First-principles data

PBEsol predicts that Mo4NbV in #65 has a volume of 15.2 A^3/atom.
LC-ωPBE gives Ge2Sn3 in R3m a volume of 27.9 A^3/atom.
WC predicts that AlLaMgPb2 in #156 has a volume of 28.6 A^3/atom.
PET-OMAD-S (machine-learned potential) predicts that ordered GaP0.5Sb0.5 in #160 has a volume of 24.1 A^3/atom.
HSEsol+SOC gives CdGe2S2Te in #156 a volume of 22.0 A^3/atom.
r2SCAN gives ordered Ta0.2Nb0.8 in #87 a volume of 18.0 A^3/atom.
r2SCAN gives strontium hexafluoroplumbate (SrPbF6) in #148 a volume of 13.5 A^3/atom. Measurements on SrPbF6 (P42/mmc) find a volume of 15.20 Å³/atom (diffraction).
r2SCAN+rVV10 predicts that IrPt2 in #71 has a volume of 14.8 A^3/atom.
Stillinger-Weber (force field) gives ZnHgTe2 in P3m1 a volume of 30.9 A^3/atom.
PBEsol gives AlAsGaIn2P3 in #8 (-0.5% biaxial strain in the (010) plane) a volume of 23.2 A^3/atom.
SevenNet-l3i5 (machine-learned potential) predicts that BaCu2In in Pmma has a volume of 23.9 A^3/atom.
WC predicts that ClI2Li3 in #44 (+0.75% biaxial strain in the (001) plane) has a volume of 27.9 A^3/atom.